Calculated properties

When BiOBr (layered BiOBr, P4/nmm) is measured, the refractive index is 2.2 (nanostructure, at 1550 nm, in the basal plane, spectral ellipsometry). According to DFT (PBEsol), BiOBr (Pnma) has a lowest Γ-point phonon frequency excluding acoustic modes (imaginary reported as negative) of 37.86 1/cm, a mean electronic dielectric constant ε∞ of 6.742 and a directionally averaged long-wavelength refractive index of 2.596.
According to DFT (PBEsol), Al₂PtRh (P4/mmm) has an average DOS within approximately ±0.2 eV of the Fermi level of 0.397 states/eV per atom and an average band velocity magnitude at EF of 6.242 10⁵ m/s.
According to DFT (LDA), ordered Ge₀.₇₅Si₁.₂₅C (P3m1) (P = 4.5 GPa) (remark: doubtful: the k-mesh, or the interpolation on it, may be too coarse) has an atomic volume of 13 Å3/atom.
According to MACE-MPA-0+D3(BJ) (machine-learned potential), ordered Cd₀.₅Zn₀.₅S₀.₁₂₅Te₀.₈₇₅ (Cm) has an atomic volume of 30 Å3/atom.
According to PBE+D3(BJ), BiSbTe3 (Cm) (at 3 GPa) (remark: doubtful) has an average DOS within approximately ±0.2 eV of the Fermi level of 0.122 states/eV per atom.
At the DFT (PBEsol) level, Sr2FeOsO6 (Fm-3m) (+3% biaxial strain in the (111) plane) shows a calculated bandgap energy of 0.0 eV.
At the DFT (PBEsol) level, PbVS₂ (P6₃/mmc) ((112̄0)-plane biaxial strain: -2%) shows an energy relative to the unstrained structure of 10.23 meV/atom and a mean in-plane stress (negative in compression) of -4.320 GPa.
At the PET-MAD-S 1.6 (machine-learned potential) level, an atomically thin sheet of ordered Mo₀.₅W₀.₅Te₂ (biaxially strained in plane by -0.75%) shows an energy relative to the unstrained structure of 1.219 meV/atom and an average in-plane stress (tensile positive) of -0.709 N/m.
According to DFT (PBE), an atomically thin sheet of ordered WS₀.₅Se₁.₅ (biaxially strained in plane by +1%) has an energy relative to the unstrained structure of 2.697 meV/atom and an average in-plane stress (tensile positive) of 1.447 N/m.
According to DFT (r2SCAN), Ga₄SnSe₇ (Pc) (uniaxial strain ∥ [001]: +1%) has an energy relative to the unstrained structure of 0.354 meV/atom and an applied uniaxial stress (σ > 0 for tension) of 0.514 GPa.
According to DFT (PBEsol), ordered Si₀.₅Ge₀.₅ (P3̄m1) ((0001)-plane biaxial strain: -1.2%) has an atomic volume of 21 Å3/atom.
According to SCAN, chromium monosilicide (Pm3̄m) has a total magnetic moment per atom of 1.0 μB/atom.
At the DFT (LDA) level, ordered Zr₀.₅Ti₀.₅N (R3̄m) (remark: doubtful: it includes the strain energy of another functional's geometry) shows a heat of formation of -2.1 eV per atom.
At the DFT (PBEsol) level, ordered SrHf₀.₅Ti₀.₅O₃ (P4/mmm) (P = 12 GPa) shows a lattice parameter along the a axis of 5.531 Å, a cell length c of 3.940 Å, a crystallographic density Dx of 6.855 g/cc, a mean nearest-neighbour distance of 2.095 Å, a smallest first-neighbour distance of oxygen of 1.902 Å and a maximum first-shell bond length around oxygen of 2.009 Å.
At the AM05+U level, Ti₂AlCuO₆ (R3) ((0001)-plane biaxial strain: -0.75%) (remark: doubtful) shows an average electron effective mass of 3.84 m_e.
At the SevenNet-0 (machine-learned potential) level, TiS (R-3m) (on the lattice of MnS) shows a max. Γ phonon freq. (computed cell) of 271.0 1/cm.